DFT results

Compound; Space group; System; Method; Remark; Result; expt.
FeScRbCl₆; P312; -; r2SCAN; -; highest spin magnetic moment among all atomic sites 3.606 Bohr magnetons; -
Ni₂Co₃Ru₃; Pmm2; -; r2SCAN; -; "average DOS within approximately ±0.4 eV of the Fermi level 0.928 states/eV per atom; spin polarization near E_F 1.04 %; highest spin magnetic moment among all atomic sites 2.017 Bohr magnetons"; -
SnAu₂Mg₄; R3̄m; (101̄1)-oriented surface, slab thickness = 11.9 Å; PBEsol; -; surface energy σ 0.87 J m⁻²; -
MoSi2-type AlAu₂; -; (100)-oriented surface, slab thickness = 10.0 Å; EAM (force field); -; surface energy σ 1.09 J m⁻²; -
Cd₃MgSeTe₃; R3m; -; evGW@r2SCAN; -; "calculated largest gap near E_F 1.882 eV; calculated HOMO-LUMO energy gap ΔE_HL 1.882 eV"; -
ZnMg₃O₄; Imm2; (100)-oriented surface, slab thickness = 8.7 Å; HISS; -; electron affinity (EA) 1.91 eV; -
ZnAgAu₂; R3̄m; -; SevenNet-l3i5 (machine-learned potential); -; cell volume per atom 17.5 Å³/atom; -
Al₇GaP₃As₅; Pm; -; DD-RSH-CAM; -; "calculated largest gap near E_F 2.145 eV; calculated HOMO-LUMO energy gap ΔE_HL 2.145 eV"; -
SnTa₄C₂P; -; (112̄0) surface slab, about 8 Å thick, orientation given in the ordered crystal's axes, with silicon in place of the outermost tin; optB88-vdW; -; work function 4.50 eV; -
In₃Zn₂La₂; P2₁/m; Ga substitutional on Zn (Ga_Zn), 1 out of 8; r2SCAN+D4; doubtful: the average over energy may be far from the value at the Fermi level itself, and can even change the other way; average DOS within approximately ±0.4 eV of the Fermi level 0.381 states/eV per atom; -
Mo₃S₅Te; Cm; -; MACE-MPA-0+D3(BJ) (machine-learned potential); -; ΔH_f -0.84 eV/atom; -
rock-salt SrO; Fm-3m; -; rev-vdW-DF2; -; cell volume per atom 17.2 Å³/atom; volume = 17.01 Å³/atom (diffraction)